GW (G0W0@PBE) run on α-GeTe, under biaxial strain of +2% in the (0001) plane finished: theoretical smallest direct gap = 0.505 eV
DFT (r2SCAN) run on ordered W0.5Mo0.5O3 (space group Pm) finished: theoretical smallest direct gap = 2.605 eV
DFT-PBEsol run on LaScO3 (space group R-3c), 6 GPa finished: theoretical smallest direct gap = 4.006 eV [measured: LaScO3 (Pnma) at ambient pressure: band gap = 6.0 eV (onset of optical conductivity)]
rev-vdW-DF2 run on alpha-SnO (space group P4/nmm), +1.2% biaxial strain in the (001) plane finished: theoretical smallest direct gap = 2.018 eV [measured: unstrained SnO (P4/nmm): smallest direct gap = 2.27 eV]
HSE03 run on SnGeO4 (space group Cmmm), +3% biaxial strain in the (001) plane, other dimensions held finished: theoretical smallest direct gap = 2.017 eV
DFT-PBE run on monoclinic WO3 (space group P2_1/c) finished: theoretical smallest direct gap = 1.435 eV [measured: smallest direct gap = 3.5 eV (direct optical gap, photoelectrochemical)]
GW (G0W0@LDA) run on perovskite-type RbNbO3 (space group Amm2) finished: theoretical smallest direct gap = 4.530 eV
DFT (LDA) run on AgZn2GaO4 (space group P2/m), 4 GPa finished: theoretical smallest direct gap = 0.999 eV
HSE06@PBE run on Li2TaSbO6 (space group R-3) finished: theoretical smallest direct gap = 5.238 eV
HSEsol run on wurtzite CdTe (space group P63mc) finished: theoretical smallest direct gap = 1.296 eV [measured: CdTe (P63mc): band gap = 1.47 eV (film, UV-Vis absorption)]
HSE06@PBE run on AlBN2 (space group R3m), +2% biaxial strain in the (0001) plane finished: theoretical smallest direct gap = 5.443 eV
r2SCAN+rVV10 run on Sn2BiTaO6 (space group R-3) finished: theoretical smallest direct gap = 2.450 eV
HSE06@PBE run on BiInTe3, sheet finished: theoretical smallest direct gap = 0.755 eV
HSE06@PBE run on wurtzite AlSb finished: theoretical smallest direct gap = 1.598 eV [measured: AlSb (F-43m): smallest direct gap = 2.27 eV (300 K)]
revPBE run on GeSi2N4 (space group P2_1/m), under biaxial strain of +0.5% in the (010) plane finished: theoretical smallest direct gap = 3.858 eV
hybrid DFT (HSE06) run on K2TaVO6 (space group Amm2) finished: theoretical smallest direct gap = 3.746 eV
hybrid DFT (HSE06) run on ScGe2SbTe5 (space group P3m1) finished: theoretical smallest direct gap = 0.644 eV
GW (G0W0@PBE) run on CaCd2As2 (space group P-3m1) finished: theoretical smallest direct gap = 0.706 eV
DFT-PBEsol run on Al3PAs2 (space group P3m1), under biaxial strain of -0.5% in the (0001) plane finished: theoretical smallest direct gap = 2.144 eV
HSE06@PBE run on Mg4S2SeTe (space group P3m1) finished: theoretical smallest direct gap = 2.062 eV
HSE06@PBE run on α-Si3N4, under biaxial strain of +2.4% in the (11-20) plane finished: theoretical smallest direct gap = 6.048 eV [measured: unstrained Si3N4 (P31c): optical gap = 5.6 eV (powder, diffuse reflectance edge)]
DFT (r2SCAN) run on Hf3Si3N8 (space group Imm2) finished: theoretical smallest direct gap = 1.762 eV
DFT-PBEsol run on WMoSe3Te, sheet finished: theoretical smallest direct gap = 1.364 eV
DFT (LDA) run on ordered Ge0.5Si0.5O2 (space group Pmn2_1), under biaxial strain of +2.4% in the (001) plane finished: theoretical smallest direct gap = 2.442 eV